1. HfNb2O7 (space group Pa-3), pressurized to 4 GPa: PBEsol calculated lowest direct band-gap energy E_dir 3.994 eV
2. Sr2MgB2O6 (space group C2/m): HSE06 calculated lowest direct band-gap energy E_dir 6.568 eV [experiment: optical gap 7.21 eV (single crystal, UV cut-off edge in transmission)]
3. sinoite (disilicon dinitride oxide): evGW0@PBEsol calculated lowest direct band-gap energy E_dir 7.255 eV
4. Ag2CdZrO4 (space group I-4): r2SCAN calculated lowest direct band-gap energy E_dir 0.677 eV
5. TaNiGa (space group F-43m), ε_biax = -1% in the (001) plane: HSE06 calculated lowest direct band-gap energy E_dir 0.351 eV, strain energy 3.279 meV per atom, mean in-plane stress (negative in compression) -3.450 GPa
6. Al3NP2 (space group P3m1): B3PW91 calculated lowest direct band-gap energy E_dir 1.389 eV
7. In2Ga5Sb7 (space group R3m): HSE06 calculated lowest direct band-gap energy E_dir 0.269 eV
8. Cd4MgTe5 (space group Imm2): HSE06 calculated lowest direct band-gap energy E_dir 1.825 eV
9. Sn2PtS6 (space group P-3m1): LDA (VWN) calculated lowest direct band-gap energy E_dir 1.530 eV
10. B2NP (space group Pmn21), shear strain of +1.8% between the [100] and [010] directions: B1WC calculated lowest direct band-gap energy E_dir 1.665 eV
11. LiScSSe (space group P3m1): HSE06 calculated lowest direct band-gap energy E_dir 3.338 eV, harmonic average of the effective mass of holes over crystal directions 0.417 m_0
12. Sr2ZrTiO6 (space group C2/m): r2SCAN0 calculated lowest direct band-gap energy E_dir 5.313 eV
13. rhombohedral aluminium carbide, -0.5% [1-100] uniaxial strain: DSH calculated lowest direct band-gap energy E_dir 3.065 eV
14. HfZrSnS6 (space group Cm), ε_biax = -1% in the (001) plane: HSE06+D3(BJ) calculated lowest direct band-gap energy E_dir 1.934 eV, strain energy 2.359 meV per atom, mean in-plane stress (negative in compression) -1.794 GPa
15. PbZn3Se3Te (space group P3m1): HISS calculated lowest direct band-gap energy E_dir 2.226 eV, harmonic average of the effective mass of holes over crystal directions 0.381 m_0
16. wolframite-type gallium tantalate: LDA calculated lowest direct band-gap energy E_dir 3.605 eV
17. InGaS3 (space group P21/m): HISS calculated lowest direct band-gap energy E_dir 3.135 eV [experiment: InGaS3 (P61): band gap 2.73 eV (imaging spectroscopic ellipsometry)]
18. BeO (beryllia) (space group P42/mnm), pressurized to 2.5 GPa: TASK calculated lowest direct band-gap energy E_dir 9.677 eV [experiment: BeO (P63mc) at ambient pressure: band gap 10.6 eV]
19. In2ZrF6 (space group P-3m1), ε_biax = -3.6% in the (0001) plane: r2SCAN+rVV10 calculated lowest direct band-gap energy E_dir 3.728 eV
20. Gd2S3-type yttria (space group Pnma): B3LYP+SOC calculated lowest direct band-gap energy E_dir 4.703 eV [experiment: Y2O3 (Ia-3): band gap 5.5 eV]
21. pyrite-type zinc peroxide: HSE06 calculated lowest direct band-gap energy E_dir 4.533 eV
22. Mg2Be2SSe3 (space group P3m1): B3LYP calculated lowest direct band-gap energy E_dir 4.456 eV
23. W3MoSe2Te6 (space group P3m1): HSE06 calculated lowest direct band-gap energy E_dir 0.589 eV
24. wurtzite gallium(III) arsenide: r2SCAN calculated lowest direct band-gap energy E_dir 0.941 eV [experiment: GaAs (cubic, F-43m): band gap 1.4 eV (298 K)]